Calculated properties

Compound & Space group & System & Method & Remark & Result & measured \\
\hline
ordered WSe$_{0.5}$Te$_{1.5}$ & P2$_1$/m, #11 & nanosheet, 1 layer & r2SCAN+rVV10 & doubtful & ionization potential 5.10 eV & - \\
MoRu$_2$Ni$_2$ & I4mm, #107 & Mo-site Pb (Pb$_{Mo}$), 1 in 5 & BLYP & doubtful: it includes the strain energy of another functional's geometry & substitution energy 2.34 eV & - \\
LaPbO$_2$Cl & P2$_1$/m, #11 & - & mTASK & - & mean electron effective mass 1.05 electron masses & - \\
NbTa$_4$Mo & P$\bar{1}$, #2 & - & DFT (PBEsol) & - & density of states within about 0.4 eV of the Fermi level 1.050 states/eV per atom & - \\
Pd$_6$AlSn$_2$ & P$\bar{6}$2m, #189 & (10$\bar{1}$0) surface, 18.2 Å film & SG4 & - & calculated band gap 0.00 eV & - \\
Au$_4$Ag$_5$In & C2/m, #12 & (100) surface, 7.2 Å film & HSE06 hybrid DFT & doubtful & density of states within about 0.2 eV of the Fermi level 0.193 states/eV per atom & - \\
Nb$_3$VTe$_8$ & R$\bar{3}$m, #166 & nanosheet, 2 layers & HSE06+D3(BJ) & not the ground state; doubtful & work function 4.90 eV & - \\
Fe$_3$Ge & Pm$\bar{3}$m, #221 & Ge-site Sb (Sb$_{Ge}$), 1 in 8 & DFT-LDA & doubtful & net spin moment of the cell 49.26 μB & - \\
YbCu$_2$Si$_2$ & I4/mmm, #139 & (100) surface, 3.9 Å film & DFT (PBEsol) & - & work function 4.06 eV & - \\
Ruddlesden–Popper Sr$_3$Ti$_2$O$_7$ & - & O-site H (H$_{O}$) (site 2 of 3), 1 in 14 & HSE06 hybrid DFT & - & calculated widest gap near the Fermi level 3.471 eV; calculated gap between filled and empty levels 0.000 eV & undoped Sr3Ti2O7 (I4/mmm): band gap = 3.44 eV (powder, 295 K, diffuse reflectance) \\
Ba$_3$Zn$_2$Sn$_2$ & C2/m, #12 & Zn-site Al (Al$_{Zn}$), 1 in 8 & r2SCAN meta-GGA & - & density of states within about 0.4 eV of the Fermi level 0.577 states/eV per atom & - \\
Pt$_5$NiGe$_4$ & Amm2, #38 & - & HISS & - & calculated band gap 0.00 eV & - \\